Calculated properties

Compound, Space group, Theory, Remark, Volume [Å^3/atom], expt.
alpha-ZrI2, P21/m, rVV10, -, 32.7, volume = 31.61 Å³/atom (diffraction)
Ag3PS4, Pmn21, HSE, -, 21.9, volume = 21.32 Å³/atom (diffraction)
Ir2MoNi6Rh6W, I-42m, HSE, doubtful: the cell isn't fully relaxed, 13.1, -
PoTeY2, P4/mmm, HSE, -, 30.1, -